Computed values

1. GeSiCSn (space group Pmm2), (100) surface, 5.4-Å-thick slab: r²SCAN mean distance to the nearest neighbour 2.079 Å, distance between the film's outermost nuclei 4.663 Å, shortest distance between two atoms 1.398 Å
2. V₄AuAlC₂ (space group P-6m2), neutral C-site vacancy (v_C), supercell of 32 atoms: PBEsol density of states within about 0.4 eV of the Fermi level 0.664 states/eV per atom
3. beta-cobalt metal, (111) surface, 4.0-Å-thick slab: PBEsol surface energy 2.39 J/m²; vs lab value: Co (Fm-3m): mean surface energy = 1.95 J/m² (solid at melting point)
4. stannite CZGeSe (space group I-42m), Mn substituting for Zn (Mn_Zn), on 1 of 4 sublattice sites: PBEsol+SOC net spin moment of the cell 4.927 μB, largest spin moment on one atom 4.132 μB, largest orbital moment on one atom, in size 0.017 μB
5. AgSnSb (space group F-43m), (110) surface, 11.9 Å film: LAK calculated band gap 0.00 eV
6. ordered Sn₀.₁₂₅Ge₀.₇₅Si₀.₁₂₅ (space group Cm): HSE06 density of states within about 0.4 eV of the Fermi level 0.016 states/eV per atom
7. Cu2InAlTe4 (space group I-42m): r²SCAN+SOC (remark: doubtful) electron effective mass 0.09 electron masses
8. CaIrO3-type NaCoF₃: MACE-MPA-0 (machine-learned potential) volume 12.4 Å³ per atom; vs lab value: NaCoF3 (Pnma): volume = 11.83 Å³/atom (293 K, diffraction)
9. Ba₃LaO₄ (space group C2/m), neutral O-site vacancy (V_O) (next to 5 Ba and 1 La), supercell of 32 atoms: OFR2 density of states within about 0.4 eV of the Fermi level 0.338 states/eV per atom
10. BaIrAs2 (space group Cmcm), (001) surface, 6.8 Å film: HSEsol density of states within about 0.2 eV of the Fermi level 0.609 states/eV per atom
11. Pt₁₂Pd₃Ga (space group P4/mmm), neutral Pt-site vacancy (V_Pt) (site 2 of 5), 32-atom host supercell, chemical potentials taken from the elemental phases: PBEsol formation energy 0.76 eV
12. ScIrBi (space group F-43m), (110) surface, 11.3 Å film: vdW-DF-cx work function 4.12 eV